First-principles data

Calculations on CoLi6Cl8 (Fm-3m, #225) with r²SCAN+U yield a net spin moment of 0.00 μB per atom. Calculations on MnNiGd2O6 double perovskite with PBE yield a net spin moment of 0.90 μB per atom. Experimentally, it has a saturation moment per atom of 1.89 μB (monoclinic double perovskite P21/n, ceramic, 2 K, SQUID-VSM isothermal magnetisation). With r²SCAN, we obtain for CsSe3Cl (P2, #3) a net spin moment of 0.00 μB per atom. With HSE06, we obtain for HfSrN2 (I4_1/amd, #141) a net spin moment of 0.00 μB per atom. Calculations on Ga2Co3Mn3C (P4_2/mmc, #131) with r²SCAN yield a net spin moment of 1.41 μB per atom. Calculations on La2CoPtO6 (R-3) with r²SCAN yield a net spin moment of 0.00 μB per atom. With r²SCAN, we obtain for Au2CuKS2 (C2/c, #15) a net spin moment of 0.00 μB per atom. With r²SCAN+rVV10, we obtain for K2CaY2S5 (R3m) a net spin moment of 0.00 μB per atom.